Within PBEsol+U, tetragonal LiZnSbO<sub>4</sub> [I-4] (remark: without LO-TO splitting) is found to have a maximum zone-center phonon frequency (no LO-TO splitting) of 723 1/cm.

Within DFT (r2SCAN), hexagonal RbCdCl<sub>3</sub> [P6<sub>3</sub>/mmc] (remark: without LO-TO splitting) is found to have a maximum zone-center phonon frequency (no LO-TO splitting) of 261 1/cm.

Within PET-MAD-S 1.6 (machine-learned potential), orthorhombic ScNb<sub>2</sub>Mo [Immm] (remark: without LO-TO splitting) is found to have a maximum zone-center phonon frequency (no LO-TO splitting) of 268 1/cm.

Within PET-MAD-S 1.6 (machine-learned potential), tetragonal ZrCu<sub>3</sub>S<sub>4</sub> [I-42m] (remark: without LO-TO splitting) is found to have a maximum zone-center phonon frequency (no LO-TO splitting) of 358 1/cm.

Within DFT (PBEsol), trigonal Ba<sub>3</sub>Zn<sub>2</sub> [P-3m1] (remark: without LO-TO splitting) is found to have a maximum zone-center phonon frequency (no LO-TO splitting) of 107 1/cm.

tetragonal ordered BeSe<sub>0.25</sub>Te<sub>0.75</sub> [P-4m2] (at 6 GPa) was studied in DFT (PBEsol) (remark: without LO-TO splitting), where its maximum zone-center phonon frequency (no LO-TO splitting) equals 603 1/cm.

Experimentally, InAs (F-43m) has a highest zone-centre phonon of 215 cm⁻¹ (polycrystal, far-infrared reflectivity). Within HISS, rock-salt InAs [Fm-3m] (remark: without LO-TO splitting) is found to have a maximum zone-center phonon frequency (no LO-TO splitting) of 107 1/cm.

Within MACE-MPA-0 (machine-learned potential), monoclinic Hg<sub>7</sub>S<sub>2</sub>Se<sub>2</sub>Te<sub>3</sub> [C2/m] (remark: without LO-TO splitting) is found to have a maximum zone-center phonon frequency (no LO-TO splitting) of 170 1/cm.

Within DFT (PBEsol), CrB-type NbB [Cmcm] (+4.5% biaxial strain in the (010) plane) (remark: without LO-TO splitting) is found to have a maximum zone-center phonon frequency (no LO-TO splitting) of 534 1/cm.

rhombohedral ordered BeS<sub>0.2</sub>Te<sub>0.8</sub> [R3m] (-1% biaxial strain in the (10-10) plane) was studied in DFT (r2SCAN) (remark: without LO-TO splitting), where its maximum zone-center phonon frequency (no LO-TO splitting) equals 599 1/cm.

Co3PdC [Pm-3m] was studied in hybrid DFT (HSE06) (remark: without LO-TO splitting), where its maximum zone-center phonon frequency (no LO-TO splitting) equals 700 1/cm.

Within DFT (PBEsol), rhombohedral ordered Cd<sub>0.25</sub>Hg<sub>0.75</sub>S [R3m] (at 0.5 GPa) (remark: without LO-TO splitting) is found to have a maximum zone-center phonon frequency (no LO-TO splitting) of 292 1/cm.

Within DFT (PBEsol), ZrHfMo [P3m1] (remark: without LO-TO splitting) is found to have a maximum zone-center phonon frequency (no LO-TO splitting) of 175 1/cm.

Within hybrid DFT (HSE06), Hf2GeN [P63/mmc] (remark: without LO-TO splitting) is found to have a maximum zone-center phonon frequency (no LO-TO splitting) of 543 1/cm.

orthorhombic SnO [Pca2<sub>1</sub>] (at 4 GPa) was studied in rVV10 (remark: without LO-TO splitting), where its maximum zone-center phonon frequency (no LO-TO splitting) equals 437 1/cm.

Within DFT (r2SCAN), Y4AuZn [P4/mmm] (remark: without LO-TO splitting) is found to have a maximum zone-center phonon frequency (no LO-TO splitting) of 143 1/cm.